Computed values

1. Co<sub>2</sub>CuIn<sub>2</sub> [I4/mmm, No. 139], +1.2% strain applied along the [100] axis: PBEsol+DMFT largest screened d-shell local moment in the paramagnetic phase 1.000 Bohr magnetons, largest instantaneous d-electron local moment 1.615 Bohr magnetons, effective mass enhancement 3.171
2. Zn<sub>3</sub>Cd<sub>5</sub>Se<sub>4</sub>Te<sub>4</sub> [Cm, No. 8]: HSE06 theoretical band-gap energy 1.1 eV
3. Fe<sub>6</sub>C<sub>3</sub>N<sub>2</sub> [R-3m, No. 166], at p = 4 GPa: r2SCAN lattice parameter a 3.162 Å, unit-cell edge length c 33.95 Å, ρ 6.766 g/cm^3, avg. NN distance r<sub>NN</sub> 1.823 Å, min. C–1NN distance 1.826 Å, maximum distance from C to its first-shell neighbors 1.992 Å
4. VWGe4 [C2/m], -1.6% biaxial strain in the (100) plane: r2SCAN V/N 14 Å3/atom
5. CH7N7O4 [Pc]: r2SCAN+D4 (remark: doubtful) orientationally averaged effective hole mass (harmonic average) 4.759 m_e
6. C6H5FN2 [P-1], at 4 GPa: r2SCAN+D3(BJ) (remark: doubtful) orientationally averaged effective hole mass (harmonic average) 4.152 m_e
7. In2GaAlO6 [Cm]: r2SCAN lattice parameter a 12.31 Å, length of lattice vector b 3.196 Å, unit-cell edge length c 5.948 Å, ρ 6.033 g/cm^3, avg. NN distance r<sub>NN</sub> 1.913 Å, β angle of the conventional unit cell 96.65 deg
8. InScPt<sub>2</sub>Ga<sub>2</sub> [P-3m1, No. 164], at p = 5 GPa: WC N(E) within ~0.2 eV of E<sub>F</sub> 0.439 states/eV per atom
9. InPSTe<sub>2</sub> [Imm2, No. 44]: PBEsol (remark: doubtful) N(E) within ~0.2 eV of E<sub>F</sub> 0.423 states/eV per atom
10. BaSnO<sub>3</sub> [P2<sub>1</sub>/m, No. 11]: HSE06 V/N 21 Å3/atom; vs experiment: BaSnO3 (Pm-3m): volume = 13.87 Å³/atom (diffraction)
11. Co2CuAl4 [R-3m]: SevenNet-0 (machine-learned potential) formation energy -0.5 eV per atom
12. K<sub>2</sub>CaH<sub>4</sub> [I4/mmm, No. 139]: MS-B86bl V/N 21 Å3/atom
13. WV<sub>2</sub>CrN<sub>4</sub> [Cmmm, No. 65]: MACE-MPA-0 (machine-learned potential) B<sub>0</sub> 277 GPa
14. LiAlPb<sub>2</sub>O<sub>6</sub> [R3, No. 146]: MACE-MPA-0 (machine-learned potential) C<sub>44</sub> 53.68 GPa, Hill-averaged Poisson ratio 0.212, longitudinal wave velocity of the polycrystalline aggregate 4.621 km s⁻¹, transverse elastic wave velocity in the polycrystal 2.793 km s⁻¹, Debye temperature from elastic constants 400.6 K
15. Zn<sub>2</sub>CdHgSe<sub>4</sub> [I-42m, No. 121]: PBEsol (remark: without LO-TO splitting) highest-frequency Γ mode without LO–TO splitting 206 1/cm
16. SrAg<sub>2</sub>Te<sub>2</sub> [P-3m1, No. 164]: r2SCAN formation energy -0.9 eV per atom